Computed values

r2SCAN predicts that LiSn3 (space group Cmce, No. 64) has a ΔE_f of 0.0 eV/atom.

r2SCAN predicts that MgReC2 (space group R-3m, No. 166) has a ΔE_f of 0.4 eV/atom.

r2SCAN+rVV10 predicts that NaAlSiO4 (space group P1, No. 1) has a ΔE_f of -3.0 eV/atom. When NaAlSiO4 (nepheline, P63) is measured, the formation enthalpy is -2092.8 kJ/mol, or -3.0986 eV/atom (298 K).

r2SCAN predicts that β-Na2S2 has a ΔE_f of -1.0 eV/atom. As measured, Na2S2 (P63/mmc) has a formation enthalpy of -1.03 eV/atom (powder, 298.15 K, experimental value quoted from the National Bureau of Standards tables).

r2SCAN+rVV10 gives Ti2O3F (space group P4/mmm, No. 123) a ΔE_f of -3.4 eV/atom.

r2SCAN+rVV10 predicts that griceite (LiF) has a ΔE_f of -3.2 eV/atom. Experimentally, it has a formation enthalpy of -616 kJ/mol (298 K).

r2SCAN predicts that LaIrC2 (space group Amm2, No. 38) has a ΔE_f of -0.4 eV/atom.

r2SCAN gives MgPd (space group P4/mmm, No. 123) a ΔE_f of -0.7 eV/atom.

r2SCAN predicts that ScOs (space group Pm-3m, No. 221) has a ΔE_f of -0.3 eV/atom.

r2SCAN predicts that L21 Rh2MnAl has a ΔE_f of -0.8 eV/atom.

r2SCAN+rVV10 predicts that Li2TiCl6 (space group P-31m, No. 162) has a ΔE_f of -2.0 eV/atom.

r2SCAN gives Na8Pd3As (space group R-3m, No. 166) (treated as non-magnetic) a ΔE_f of -0.2 eV/atom.

r2SCAN+rVV10 gives PrPtAs (space group P63/mmc) a ΔE_f of -1.4 eV/atom.

HSE06+D3 predicts that CdSb2Po2Br4 (space group P3m1) has a ΔE_f of -0.5 eV/atom.

PBE predicts that Fe2CoRh (space group Fm-3m, No. 225) has a ΔE_f of 0.0 eV/atom.

r2SCAN predicts that double perovskite Ba2LuIrO6 has a ΔE_f of -2.6 eV/atom.